First-principles data

Calculations on trigonal AgInNi (P3m1, #156) (+2% uniaxial deformation along [11̄00], cell otherwise fixed) with DFT-PBEsol yield a calculated band-gap energy of 0.0 eV. With DFT-PBE, we obtain for V3S4Se2 (P-3m1) (remark: doubtful: it includes the strain energy of another functional's geometry) a formation enthalpy of -0.8 eV per atom. With r²SCAN+SOC, we obtain for monoclinic Ge₄WZr (P2, #3) (biaxially strained by +1.5% in the (001) plane) a calculated band-gap energy of 0.0 eV. With DFT-PBE, we obtain for tetragonal Al₅CrCuW (P4/mmm, #123) a formation enthalpy of -0.1 eV per atom. Calculations on InGa2Al2P5 (R3m) (+3% biaxial strain in the (11-20) plane) with DFT-PBE yield a hole eff. mass (directional harmonic avg.) of 0.263 m_e, an elastic strain energy of 19.62 meV atom⁻¹ and an average in-plane normal stress (+ tensile, − compressive) of 4.507 GPa. With rev-vdW-DF2, we obtain for rhombohedral Ga₂GeTe₄ (R3m, #160) (biaxially strained by -0.8% in the (0001) plane) a strain along the (0001) plane normal of 0.782 %. With r²SCAN+D3(BJ), we obtain for rhombohedral GaIn₃S₂Se₂ (R3m, #160) (biaxially strained by +1.6% in the (0001) plane) a length of lattice vector a of 3.931 Å, a lattice constant c of 48.69 Å, a ρ of 4.864 g/cm³, a nearest-neighbor distance averaged over all atoms of 2.556 Å, a shortest bond length from Ga to its first coordination sphere of 2.446 Å and a longest Ga–X distance (X = first-shell neighbor) of 2.622 Å. With PW91, we obtain for rutile MoO₂ (P4₂/mnm, #136) (remark: doubtful: it includes the strain energy of another functional's geometry) a formation enthalpy of -1.8 eV per atom. When it is measured, the formation enthalpy is -130 kcal/mol (tetragonal, TiO2 type, 298 K). With PBE+U, we obtain for tetragonal FeLi₂NaO₃ (P4₂/mnm, #136) a length of lattice vector a of 9.167 Å and a lattice constant c of 3.881 Å. Calculations on cubic CoSe₂ (Pa3̄, #205) (+1% [111] uniaxial strain) with PET-MAD-S 1.6 (machine-learned potential) yield an average volume per atom of 16 Å3/atom. Experiment gives unstrained CoSe2 (Pa-3) a volume of 16.76 Å³/atom (diffraction). With DFT-r2SCAN, we obtain for orthorhombic MoN₆W₅ (Imm2, #44) (biaxially strained by +4.5% in the (001) plane, cell otherwise fixed) a mean density of states in a window of roughly ±0.4 eV centred on EF of 0.371 states/eV per atom, an elastic strain energy of 95.50 meV atom⁻¹ and an average in-plane normal stress (+ tensile, − compressive) of 27.68 GPa. Calculations on orthorhombic Al₂N₅Sc₃ (Immm, #71) (biaxially strained by -1% in the (001) plane) with DFT-PBEsol yield a length of lattice vector a of 3.015 Å, a cell parameter along the b axis of 4.343 Å, a lattice constant c of 15.29 Å, a ρ of 4.293 g/cm³, a nearest-neighbor distance averaged over all atoms of 2.113 Å and a shortest bond length from N to its first coordination sphere of 2.073 Å.